At the PET-OMat-S+D3(BJ) (machine-learned potential) level, La2O3 (Pnma) (+0.5% biaxial strain in the (100) plane) shows a volume per atom of 15.7 Å³/atom. Measurements on unstrained La2O3 (Ia-3) find a volume of 18.62 Å³/atom (diffraction).
According to MACE-MPA-0 (machine-learned potential), rhombohedral In4NSb3 (R3m) has a volume per atom of 30.6 Å³/atom.
At the DFT (r2SCAN) level, tetragonal CdPbSeTe (P4/nmm) (at p = 1 GPa) shows a volume per atom of 29.0 Å³/atom.
At the N12 level, tetragonal barium niobium tin oxide Ba2NbSnO6 (P4/mmm) shows a volume per atom of 14.6 Å³/atom.
According to DFT (r2SCAN), tetragonal Cr4InGa intermetallic (P4/nmm) (remark: doubtful: the cells may be in different spin or electronic states, so their differences needn't come from the stated change) has a volume per atom of 14.1 Å³/atom.
At the DFT-LDA level, Pb5S2SeTe2 (I4mm) (at 6 GPa) shows a volume per atom of 26.6 Å³/atom.
According to MACE-MPA-0 (machine-learned potential), monoclinic barium strontium cadmium oxide BaSr2Cd3O6 (C2) has a volume per atom of 19.1 Å³/atom.
At the DFT (PBEsol) level, orthorhombic Ni5Sn intermetallic (Cmmm) shows a volume per atom of 11.7 Å³/atom.
At the DFT (PBEsol) level, cubic ZrRuCo4 intermetallic (F-43m) (biaxially strained by -1% in the (001) plane) shows a volume per atom of 12.3 Å³/atom.
At the DFT (PBEsol) level, trigonal HfNbCGe (P-3m1) shows a volume per atom of 14.8 Å³/atom.
At the rMS-RPBEl level, trigonal Nb3TiC2Ge2 (P3m1) shows a volume per atom of 14.1 Å³/atom.
According to DFT (r2SCAN), rhombohedral Ru2NiAl4 intermetallic (R-3m) has a volume per atom of 14.2 Å³/atom.
At the DFT (r2SCAN) level, monoclinic Ag2AuIn4 intermetallic (C2/m) shows a volume per atom of 23.1 Å³/atom.
At the optB88-vdW level, NbSi (Cmmm) shows a volume per atom of 16.2 Å³/atom.
According to DFT (PBEsol), tetragonal Au3PO4 (I-42m) has a volume per atom of 14.3 Å³/atom.
At the DFT (PBEsol) level, PbTe (Pm-3m) (at 4.5 GPa) shows a volume per atom of 27.6 Å³/atom. Experiment gives PbTe (Fm-3m) at ambient pressure a volume of 33.73 Å³/atom (diffraction).